Simulation summary

orthorhombic nickel monosilicide [Pmmn]
functional: r2SCAN
cell parameter a: 2.991 Å
unit-cell edge length b: 3.251 Å
cell length c: 4.663 Å
calculated density: 6.357 g/cm^3
mean NN distance: 2.329 Å
minimum first-shell coordination distance d_min of Ni: 2.329 Å
expt.: a = 3.021 Å (synchrotron powder XRD, on the paper's own axes); NiSi (Pnma): density 5.92 g/cm³

orthorhombic CdCs2S2 [Ibam], -1.6% biaxial strain in the (010) plane
functional: r2SCAN
cell parameter a: 7.311 Å
unit-cell edge length b: 14.22 Å
cell length c: 6.658 Å
calculated density: 4.246 g/cm^3
mean NN distance: 2.971 Å
minimum first-shell coordination distance d_min of Cs: 3.563 Å